According to PET-OMat-S (machine-learned potential), Ti4ZrN5 (space group R-3m) (ε_biax = +0.8% in the (10-10) plane) has a mean atomic volume of 10.2 A^3/atom. According to r²SCAN, InAg2 (space group P63/mmc) (10 GPa) has a mean atomic volume of 17.4 A^3/atom. According to GFN1-xTB (tight binding), gallium arsenide (space group P63/mmc) (remark: doubtful: it relaxed to a cell whose proportions differ from the given one's by over 8%) has a mean atomic volume of 31.1 A^3/atom. In experiments on GaAs (F-43m), the volume is 22.59 Å³/atom (diffraction). At the PET-MAD-S 1.6 (machine-learned potential) level, Ge5Si3 (space group P3m1) (ε_biax = +0.5% in the (0001) plane) shows a mean atomic volume of 21.9 A^3/atom.